First-principles data

When BiErPd (F-43m) is measured, a = 6.595 Å (300 K, powder X-ray diffraction). With DFT-HSE06, we obtain for half-Heusler BiErPd a lattice constant a of 6.629 Å. Measurements on As2BaZn2 (Pnma) find a = 10.01, b = 4.246, c = 10.91 Å (diffraction, on the paper's own axes). With MS2, we obtain for alpha-As2BaZn2 in Pnma a lattice constant a of 9.893 Å, a lattice parameter b of 4.222 Å and a unit-cell edge length c of 10.809 Å. When LuSi (Cmcm) is measured, a = 4.15, c = 3.75 Å (on the paper's own axes). Calculations on LuSi in Cmcm with rVV10 yield a lattice constant a of 4.163 Å, a lattice parameter b of 10.287 Å and a unit-cell edge length c of 3.765 Å. In the lab, Al3B4O12Y (R32) shows a = 9.287, c = 7.243 Å (X-ray powder diffraction). With HSE06+D3, we obtain for YAB (Al3B4O12Y) in R32 a lattice constant a of 9.237 Å and a unit-cell edge length c of 7.170 Å. In experiments on Fe2SnV (Fm-3m), a = 5.959 Å (diffraction). Calculations on L21 Fe2SnV with rVV10 yield a lattice constant a of 6.039 Å. In experiments on Mo3Sb7 (Im-3m), a = 9.569 Å (cubic Ir3Ge7-type, 300 K, powder X-ray diffraction). Calculations on Ir3Ge7-type Mo3Sb7 with vdW-DF-cx yield a lattice constant a of 9.568 Å. In the lab, InO3Y (P63cm) shows a = 6.26, c = 12.249 Å (hexagonal YMnO3 type). Calculations on h-InO3Y with BLYP yield a lattice constant a of 6.409 Å and a unit-cell edge length c of 12.482 Å. Experimentally, AuI (P42/ncm) has a = 4.35 Å (AuI type, tetragonal). Calculations on AuI in P4_2/ncm with r2SCAN0 yield a lattice constant a of 4.568 Å and a unit-cell edge length c of 13.809 Å.